DFT results

CaFe₃O(PO₄)₃ (space group P2₁/m), (001) surface plane, top layer O, then 3 O, from the bulk band edges
functional: r2SCAN+U
ionization potential (IP): 8.51 eV

Ag₂Ga₂Te₃S (space group C2), (001) surface plane, top layer a half layer of Te, then Ag, from the bulk band edges
functional: r2SCAN+rVV10
ionization potential (IP): 5.71 eV

BT4 (BaTi₄O₉) (space group Pmmn), (011) surface plane, top layer BaO, then O, from the bulk band edges
functional: DFT-HSE06
ionization potential (IP): 6.60 eV

C12H36AgBiI12N4 (space group P-1), (-111) surface, ending in H (out of C2NH) over half a plane of C2H6I2, H, H, HI, C2N (out of C2NH) and C, from the bulk band edges
functional: DFT-HSE06
ionization potential (IP): 5.64 eV

AgGaGeSe₄ (space group I4̄), (110) surface plane, top layer Se, then Ge, from the bulk band edges
functional: DFT-HSE06
ionization potential (IP): 6.43 eV

CsRb₂SiF₇ (space group P4/mbm), (210) surface plane, top layer Rb, then CsF (out of CsSiF), F, 2 F, Si (out of CsSiF) and 2 F, from the bulk band edges
functional: DFT-HSE06
ionization potential (IP): 6.90 eV

La2MgZnSe5 (space group Cmc21), (010) surface, ending in Se over Mg, from the bulk band edges
functional: DFT-HSE06
ionization potential (IP): 5.83 eV

Hg₂CdZnS₄ (space group I4̄2m), (110) surface plane, top layer S, then 2 Hg, from the bulk band edges
functional: DFT-HSE06
ionization potential (IP): 6.53 eV

BaCu₂O₂ (space group I4₁/amd), (100) surface plane, top layer a half layer of Cu, then BaCuO₂, from the bulk band edges
functional: DFT-r2SCAN
ionization potential (IP): 3.45 eV

marcasite-type ruthenium diantimonide (space group Pnnm), (001) surface plane, top layer a half layer of RuSb₂, then RuSb₂, from the bulk band edges
functional: DFT-HSE06
ionization potential (IP): 4.51 eV

monoclinic caesium tin chloride, (011) surface plane, top layer Cl, then Cl and 2 Cs, from the bulk band edges
functional: DFT-HSE06
ionization potential (IP): 6.16 eV
expt.: CsSnCl3 (Pm-3m): ionisation energy 6.44 eV (film, UPS aligned with DFT DOS)

VIrGe (space group F4̄3m), (311) surface plane, top layer V, then Ge, from the bulk band edges
functional: DFT-HSE06
ionization potential (IP): 5.07 eV